Calculated properties

We ran PBE0@PBE on the (010) YTaO4 surface (#13) (5.4 Å film) and found that its calculated minimum direct band gap is 7.479 eV. Experimentally, bulk YTaO4 (C2/c) has an optical gap of 5.0 eV (single crystal, absorption edge from Tauc plots of polarized transmittance).

When the (110) ordered AlP0.5As0.5 surface (#31) (6.8 Å film) is calculated with HSE06@PBE, the calculated minimum direct band gap is 2.627 eV.

We ran DFT (LDA) on the (110) surface of RbInS2 (I-42d) (10.4 Å film) and found that its calculated minimum direct band gap is 1.939 eV.

We ran DFT (r2SCAN) on the (001) orthorhombic SrH2 surface (18.0 Å film) and found that its calculated minimum direct band gap is 3.705 eV.

When the (100) surface of RbKS3 (Cmc21) (11.0 Å film) is calculated with HSE06@PBE, the calculated minimum direct band gap is 2.474 eV.

When a (11-20)-oriented film of MgTe (about 9 Å thick) is calculated with hybrid DFT (HSE06), the calculated minimum direct band gap is 3.515 eV.

When the (110) SnO2 surface (#122) (10.3 Å film) is calculated with DFT (r2SCAN), the calculated minimum direct band gap is 2.127 eV. Experiment gives SnO2 (P42/mnm) a band gap of 3.6 eV (n-type).

When a nanosheet of ordered GeS0.5Se0.5 (#11) (1 layer) is calculated with r²SCAN+rVV10, the calculated minimum direct band gap is 1.545 eV. When bulk GeS0.5Se0.5 (alloy, Pnma) is measured, the smallest direct gap is 1.38 eV (polarised absorption and photoreflectance).

We ran DFT (PBE) on the (11-20) ordered ZnS0.5Te0.5 surface (#160) (6.2 Å film) and found that its calculated minimum direct band gap is 1.877 eV.

We ran DFT (r2SCAN) on Ga2AlAsSb2 (#44) and found that its calculated minimum direct band gap is 0.552 eV.

We ran DFT (LDA) on the (11-20) Ga2AlP3 surface (#156) (7.8 Å film) and found that its calculated minimum direct band gap is 1.508 eV.

When the (001) ZnWO4 surface (#13) (7.5 Å film) is calculated with DFT (PBE), the calculated minimum direct band gap is 2.925 eV.